Computed values

According to PW91, the (11-20) surface of Hf2PtNiSn2 (R3m) (4.4 Å film) (remark: doubtful: it includes the strain energy of another functional's geometry) has a surface energy of 1.7 J/m².
At the DFT-LDA level, a (11$\bar{2}$0)-oriented surface of NaCrSSe (R3m, rhombohedral) (film thickness 3.7 Å) (remark: doubtful: it includes the strain energy of another functional's geometry) shows a surface energy of 0.7 J/m².
According to DFT (PBEsol), intermetallic MoNi (P4/mmm, tetragonal) has a lowest optical phonon at the zone centre (negative if imaginary) of 184.4 cm⁻¹.
At the DFT (PBEsol) level, a (010)-oriented surface of intermetallic TaNbAl$_{6}$ (C2/m, monoclinic) (film thickness 7.7 Å) shows a surface energy of 2.2 J/m².
According to DFT (PBEsol), BaSr$_{3}$F$_{8}$ (barium strontium fluoride) (C2/m, monoclinic) has a lattice constant a of 13.75 Å, a lattice constant b of 4.145 Å, a lattice constant c of 7.197 Å and a β of the conventional cell of 99.85 °.
At the RPBE level, a (001) film of cobalt metal (t ≈ 12 Å, outermost Co atoms replaced with Cu) shows a work function of 3.9 eV.
At the PET-OMAD-S (machine-learned potential) level, a (11$\bar{2}$0)-oriented surface of TiCrC$_{2}$ (titanium chromium carbide) (R$\bar{3}$m, rhombohedral) (film thickness 5.9 Å) shows a surface energy of 2.9 J/m².
At the DFT (r2SCAN) level, a sheet of 1T-tantalum(IV) selenide (number of layers: 3) shows a work function of 4.8 eV. In experiments on TaSe2 (P63/mmc), the work function is 5.5 eV (film, 4 layers, in-situ ultraviolet photoemission).